DFT results

Calculations on a 2D sheet of O4 Sn1 Zr1 with HSE yield an EA of 4.66 eV.
Calculations on Ag2 Li1 Pb1 [Fm-3m] with r²SCAN yield a DOS near E_F (about ±0.2 eV) of 0.239 states/eV per atom and an average v_F of 10.87 10⁵ m/s.
Calculations on Lu1 O3 Y1 [P3m1] ((0001)-plane biaxial strain: -3%) with PBE0@PBE yield a calculated E_g^dir of 6.791 eV.
With GGA-PBEsol, we obtain for Nb2Ge3C5 [R3m] a mean atomic volume of 12.9 A^3/atom.
With GGA-PBE, we obtain for IrCu3Al8 [C222] a formation energy from the elements of -0.29 eV per atom.
Calculations on zircon thorium germanate (-3% [100] uniaxial strain) with r²SCAN yield a calculated band gap of 4.52 eV.
With GGA-PBEsol, we obtain for sodium lanthanum titanate [I-42m] ((001)-plane biaxial strain: +2.4%) a unit-cell edge length a of 5.535 Å, a c-axis lattice parameter of 7.678 Å, a ρ of 4.993 g/cc, an average nearest-neighbor distance ⟨d_NN⟩ of 2.065 Å, a minimum first-shell coordination distance d_min of La of 2.484 Å and a first-shell La bond distance (max.) of 2.767 Å.
Calculations on S1 Se2 Te1 Zn4 [P-42m] with PW91 yield an electron effective mass of 0.10 mₑ.
With r²SCAN, we obtain for NbP [I41md] (-3% uniaxial strain along [110]) a frequency of the lowest Γ-point optical mode (negative values denote imaginary frequencies) of 184.3 1/cm.
With PET-OMat-S (machine-learned potential), we obtain for Cs2AgCrCl6 [P-3m1] a mean atomic volume of 31.3 A^3/atom.
With SevenNet-l3i5+D3(BJ) (machine-learned potential), we obtain for Ba2GaTaO6 [Fm-3m] a formation energy from the elements of -2.81 eV per atom.
Calculations on Ge2 Si1 Sn1 [R3m] with GGA-PBE yield a mean atomic volume of 26.0 A^3/atom.
With GGA-PBE, we obtain for fcc copper a unit-cell edge length a of 3.632 Å, a ρ of 8.810 g/cc, an average nearest-neighbor distance ⟨d_NN⟩ of 2.568 Å, a minimum first-shell coordination distance d_min of Cu of 2.568 Å and a first-shell Cu bond distance (max.) of 2.568 Å. In experiments on it, a = 3.6 Å and the density is 8900 kg/m³, or 8.9 g/cm³ (300 K).
With PET-OMat-S (machine-learned potential), we obtain for brookite TiO2 [Pbca] a mean atomic volume of 11.0 A^3/atom. In the lab, it shows a volume of 10.72 Å³/atom (diffraction).
With r²SCAN, we obtain for Nb1 Si5 Ta1 W2 [Cm] a DOS near E_F (about ±0.2 eV) of 0.347 states/eV per atom.
With PBE+D3(BJ), we obtain for GaSBr [Pmmn] (-3.6% uniaxial strain along [010], other dimensions held) (remark: doubtful) a one-third of the trace of the high-frequency dielectric tensor of 6.581 and a direction-averaged n(0) of 2.565.
With GGA-PBE, we obtain for C1 N1 Nb1 Ta1 [P-6m2] a DOS near E_F (about ±0.2 eV) of 0.490 states/eV per atom.
With SevenNet-0 (machine-learned potential), we obtain for Sr2TiSnO6 [P4/mmm] a mean atomic volume of 13.1 A^3/atom.
Calculations on As1 In2 Sb1 [P-4m2] (-1.5% [001] uniaxial strain) with GGA-PBE yield a mean strain normal to the load axis of 0.541 %.
Calculations on magnesium metatitanate [P4mm] with r²SCAN+D3(BJ) yield a formation energy from the elements of -3.04 eV per atom. When MgTiO3 (geikielite, R-3) is measured, the formation enthalpy is -1572.6 kJ/mol, or -3.2598 eV/atom (298.15 K).
Calculations on ZnSe [P4/nmm] (+3% biaxial strain in the (001) plane, other dimensions held) with PET-MAD-S 1.6+D3(BJ) (machine-learned potential) yield a frequency of the lowest Γ-point optical mode (negative values denote imaginary frequencies) of 83.54 1/cm.
Calculations on Co1 Ir2 Ni5 Si8 [Pm] (pressure: 3 GPa) with GFN1-xTB (tight binding) (remark: doubtful: it relaxed to a cell whose proportions differ from the given one's by over 8%) yield a mean atomic volume of 13.7 A^3/atom.
Calculations on As1 In2 P1 [P3m1] ((0001)-plane biaxial strain: +1%) with B3PW91 yield a calculated E_g^dir of 0.951 eV.
Calculations on Cr1 N3 Ti1 Zr1 [Imm2] ((001)-plane biaxial strain: -1%) with GGA-PBE yield a net spin moment of 0.36 μB/atom.
Calculations on K2SnBr6 [P21/c] (-1% biaxial strain in the (001) plane) with vdW-DF-C09 (remark: doubtful) yield a hole conductivity effective mass (directional harmonic mean) of 3.613 mₑ.
Calculations on Nb1 O6 Sr2 Ti1 [I4/m] with PW91 yield a DOS near E_F (about ±0.2 eV) of 0.213 states/eV per atom.
Calculations on titanium monocarbide [P-6m2] with GGA-PBE yield a DOS near E_F (about ±0.2 eV) of 0.205 states/eV per atom, an average v_F of 2.649 10⁵ m/s and an energy relative to the rock-salt phase of 680.2 meV per atom.
Calculations on stannic oxide [I-4] with GGA-PBE yield a ρ of 3.428 g/cc, an average nearest-neighbor distance ⟨d_NN⟩ of 1.959 Å, a unit-cell edge length a of 10.05 Å, a c-axis lattice parameter of 5.786 Å and a ⟨d_NN⟩ (Sn site, 4-fold coordination) of 1.961 Å. As measured, SnO2 (phase not stated) has a density of 6950 kg/m³ (tetragonal).
With GGA-PBE, we obtain for O1 Se5 Sr2 Zr2 [Amm2] a calculated E_g^dir of 0.379 eV.
Calculations on Ba2TaSnO6 [P4/mmm] with GGA-PBEsol yield a mean atomic volume of 14.5 A^3/atom.
With PET-OMAD-S (machine-learned potential), we obtain for Nb1 Sb2 Ta1 [P1] (56% unlike-species pairs, P1 ordering) a configurational energy (Imm2 ordering taken as zero) of 0.797 meV per atom.
Calculations on titanium monosilicide [Cmmm] (under biaxial strain of +1% in the (010) plane, other dimensions fixed) with optB86b-vdW yield a frequency of the lowest Γ-point optical mode (negative values denote imaginary frequencies) of 126.4 1/cm.